Computed values

Task: estimate the HSE06 with spin-orbit coupling where it matters result for Sc2Ga4O9 (#12).
Answer: electron band mass 0.49 m₀

Task: estimate the GGA-PBEsol result for Y2AlSi (#11).
Answer: elastic shear modulus 54 GPa and modulus of elasticity 132 GPa

Q: What does r2SCAN+rVV10 give for Ba3GeO (#137)?
A: The E_form is -1.6 eV atom⁻¹.

Task: estimate the r2SCAN+rVV10 result for FrLi2Al6Sb3Te6 (001) (#115).
Answer: ionization potential (semilocal DFT) 1.74 eV and semilocal electron affinity χ = E_vac − EC 0.31 eV

Q: What does GGA-PBEsol give for Zr3N4 (R3m)?
A: The bulk modulus B is 213 GPa.
In the lab, Zr3N4 (I-43d) shows a bulk modulus of 217 GPa (give or take 20, corrected for porosity, by picosecond laser ultrasonics, on a porous, oxygen-bearing polycrystal).

Q: What does r²SCAN give for orthorhombic AgAlO2?
A: The theoretical density is 5.44 g/cc, the energy above the convex hull of competing phases is 83 meV/atom and the energy of cohesion is 5.13 eV atom⁻¹.

Task: estimate the r²SCAN result for LaBi2Cu3O3Se3 (012) (#59).
Answer: ionisation energy 3.9 eV

Q: What does r2SCAN, against HSE06's band edges give for Te-site Sb in Mg2Zn2Te3Se (#115)?
A: The acceptor ionization energy ΔEA from the valence band edge is 0.74 eV and the depth of the deepest CTL from the closest band edge is 0.74 eV.

Task: estimate the GGA-PBEsol result for BaSc4Ti22Tc24 (#123).
Answer: theoretical density 7.49 g/cc and Fermi-level density of states 0.82 per eV per atom

Q: What does GGA-PBEsol give for Sc2Mg2Zr2Nb4CuAl9 (R-3m)?
A: The average volume per atom is 17 Å³/atom.

Q: What does HSE give for LiSrAl2N3 (#194)?
A: The calculated band gap is 1.2 eV.

Task: estimate the r²SCAN result for Zr4TaGe3 (I4/mcm).
Answer: bulk modulus B 143 GPa

Q: What does GGA-PBEsol give for Cu3Zr8N12 (#166)?
A: The net magnetization is 0.0 μB/atom.

Q: What does r2SCAN+rVV10 give for Hf2CuBi2 (#139)?
A: The theoretical density is 11.81 g/cc, the energy above the convex hull of competing phases is 136 meV/atom, the energy of cohesion is 4.63 eV atom⁻¹ and the Fermi-level density of states is 0.37 per eV per atom.

Task: estimate the DD-RSH-CAM with spin-orbit coupling result for CsTl3F4 (#6).
Answer: calculated DD-RSH-CAM minimum direct gap minus fundamental gap 0.04 eV

Q: What does HSE06 with spin-orbit coupling where it matters, over all directions give for LuAsO4 (#141)?
A: The electron band mass is 0.43 m₀.

Q: What does r²SCAN give for pyrochlore Lu2Rh2O7?
A: The theoretical density is 8.83 g/cc, the energy of cohesion is 5.87 eV atom⁻¹ and the Fermi-level density of states is 0.252 per eV per atom.

Q: What does r2SCAN+rVV10 give for BeP2 (#141)?
A: The average volume per atom is 16 Å³/atom.

Task: estimate the r²SCAN result for the (001) surface of Ta2Ru3Zn2 (I4/mmm).
Answer: E_vac − EF 3.7 eV

Task: estimate the r²SCAN result for Sc3Ir2Au2 (I4/mmm) (remark: the magnetic order is undecided).
Answer: net magnetization 0.0 μB/atom

Q: What does r2SCAN+rVV10 give for CsRbWMo2Tc3Sb3Se3 (#11)?
A: The average volume per atom is 26 Å³/atom.

Task: estimate the r2SCAN+rVV10 result for Al13AsP10S3 (10-10) (#143).
Answer: E_surf 1.0 J/m²

Q: What does RPBE give for CaHfN2 (10-14) (#166)?
A: The adsorption energy of atomic nitrogen at the GGA-RPBE level is 1.39 eV.

Task: estimate the r²SCAN result for the (11-20) surface of 15R-SiC (R3m).
Answer: ionisation energy 5.6 eV
Experimentally, SiC (cubic, F-43m) has an ionisation energy of 7 eV (photoemission threshold).